DFT results

DFT (PBEsol) predicts that LuInW2O8 in No. 164 has an elastic constant C13 of 20.24 GPa, an elastic constant C33 of 38.75 GPa, an elastic constant C44 of 9.50 GPa, a Poisson's ratio (Hill average) of 0.330, a longitudinal speed of sound in a polycrystal of 3.067 km/s and a transverse speed of sound in a polycrystal of 1.546 km/s.
DFT (PBEsol) predicts that Zr2N2O in No. 139 ((001) plane strained biaxially by -0.8%) has an energy relative to the unstrained cell of 1.476 meV/atom and a mean in-plane stress, positive in tension of -1.646 GPa.
r2SCAN meta-GGA predicts that SnGe in No. 156 ((11-20) plane strained biaxially by +1.5%) has a lowest optical phonon at the zone centre (negative if imaginary) of 37.68 cm⁻¹.
revTPSS gives scandium trialuminide in No. 166 a density of states within about 0.4 eV of the Fermi level of 0.336 states/eV per atom.
PBEsol+DMFT predicts that FeCo3Ni2Zn2N2 in Fmmm has a largest lasting moment of a d shell in the paramagnet of 1.927 μB and a largest instantaneous moment of a d shell of 2.353 μB.
HSE06 hybrid DFT gives Cu2ZnSnS2Te2 in No. 42 (at 4 GPa) a calculated band gap of 0.56 eV.
rev-vdW-DF2 predicts that chalcopyrite zinc germanium arsenide (at 2 GPa) has a lowest optical phonon at the zone centre (negative if imaginary) of 68.80 cm⁻¹.
r2SCAN meta-GGA predicts that silver(II) sulfate in No. 2 ((010) plane strained biaxially by +3%) (remark: without LO-TO splitting) has a highest zone-center phonon of 1110 cm-1. As measured, unstrained AgSO4 (beta, monoclinic CuSO4-related, P21/c) has a highest zone-centre phonon of 1184 cm⁻¹ (powder, Raman spectroscopy).